First-principles data

* barium strontium oxide (BaSrO2) (R-3m), Cd interstitial: the study of a defect in DD-RSH-CAM (on r2SCAN's structures) defect's donor level by DD-RSH-CAM, below the conduction-band bottom 0.53 eV, defect's deepest level by DD-RSH-CAM, from the nearer band edge 0.53 eV
* Li16Tl15Zn16AuS32 (P1): r2SCANh computed band gap 2.71 eV
* Ag2AlBS4 (I-4): an optimally tuned hybrid (PBE-based, with a spin-orbit correction) computed excess of the least direct gap over the band gap, by the optimally tuned hybrid 0.20 eV
* manganese gallium tantalum oxide (Mn2GaTaO6) (R3): r2SCAN+U net magnetic moment 0.00 μB per atom
* face-centered cubic lanthanum, no spin: r2SCAN+rVV10 computed band gap 0.00 eV [experiment: La (Fm-3m): band gap 0 eV (a metal, no gap)]
* smithsonite (zinc carbonate) (R-3c): a hybrid's calculation of manganese's light (HSE06 ΔSCF on r2SCAN+U's structure, scaled to measurement) energy of Mn²⁺'s emission 1.896 eV
* Be2SnGeP4(112) (I-4): r2SCAN+rVV10 (remark: may be polar) surface energy 1.27 J/m²
* Cu8In4Al4Te15I (P1): HSEsol net magnetic moment 0.00 μB per atom